Q: What does r2SCAN give for triclinic Zr2Ta5NbO12 [#1]?
A: The average volume per atom is 14.0 Å3/atom.

Task: estimate the r2SCAN result for monoclinic NaTlFe2O4 [#5] (remark: doubtful: it relaxed to a cell whose proportions differ from the given one's by over 8%).
Answer: average volume per atom 17.9 Å3/atom

Task: estimate the r2SCAN result for orthorhombic Sr2ZrO4 [#55].
Answer: average volume per atom 15.0 Å3/atom

Task: estimate the PBEsol result for SrCaTe2 [R3m].
Answer: average volume per atom 33.9 Å3/atom

Q: What does SCAN give for Cs2SCl6 [Fm-3m]?
A: The average volume per atom is 29.9 Å3/atom.

Task: estimate the SevenNet-l3i5 (machine-learned potential) result for trigonal GaSnIO6 [#149].
Answer: average volume per atom 13.7 Å3/atom

Q: What does mBEEF give for NaCuF2 [R-3m]?
A: The average volume per atom is 14.4 Å3/atom.

Q: What does HSE06 give for tetragonal Pd3Cd2 [#139]?
A: The average volume per atom is 16.7 Å3/atom.

Q: What does PBEsol give for ScAuZn2 [Fm-3m]?
A: The average volume per atom is 15.7 Å3/atom.

Q: What does LDA give for PtRh [P4/mmm]?
A: The average volume per atom is 14.0 Å3/atom.

Q: What does SCAN+rVV10 give for rhombohedral LaInO3 [#167]?
A: The average volume per atom is 13.9 Å3/atom.
Experiment gives LaInO3 (Pnma) a volume of 13.97 Å³/atom (295 K, diffraction).

Q: What does PET-OMAD-S (machine-learned potential) give for triclinic Mg2AsP7 [#1]?
A: The average volume per atom is 19.7 Å3/atom.

Q: What does PET-MAD-S 1.6 (machine-learned potential) give for monoclinic Y2ScPt6Pd3 [#12]?
A: The average volume per atom is 16.8 Å3/atom.

Q: What does PBEsol give for orthorhombic CdPb2S3 [#71] ((001) biaxial strain, ε = +1.6%)?
A: The average volume per atom is 24.2 Å3/atom.

Task: estimate the r²SCAN+rVV10 result for tetragonal NbAs [#109] ((110) biaxial strain, ε = -2%).
Answer: average volume per atom 17.1 Å3/atom
Experimentally, unstrained NbAs (I41md) has a volume of 17.39 Å³/atom (diffraction).

Q: What does rVV10 give for trigonal AlSnSe3 [#162]?
A: The average volume per atom is 26.4 Å3/atom.

Q: What does r²SCAN-L give for cubic Ti3AlC [#221] (under uniaxial strain of +0.75% in the [110] direction)?
A: The average volume per atom is 14.5 Å3/atom.

Task: estimate the HISS result for hexagonal Mg2PtSn [#194].
Answer: average volume per atom 19.3 Å3/atom

Task: estimate the vdW-DF3-opt1 result for monoclinic HfZr2S3Te3 [#8].
Answer: average volume per atom 26.1 Å3/atom

Q: What does r²SCAN+D3(BJ) give for rhombohedral Y4AuZn2Al [#166]?
A: The average volume per atom is 22.6 Å3/atom.

Q: What does PET-OMat-S (machine-learned potential) give for tetragonal LaAu2ZnGe [#119]?
A: The average volume per atom is 21.5 Å3/atom.

Task: estimate the BLYP result for monoclinic MgCd2HgS2Se2 [#6].
Answer: average volume per atom 28.9 Å3/atom

Task: estimate the MS-PBEl result for hexagonal LaIr3Pt2 [#191].
Answer: average volume per atom 17.7 Å3/atom

Q: What does SCAN give for tetragonal TlNaCdSnS4 [#82]?
A: The average volume per atom is 26.5 Å3/atom.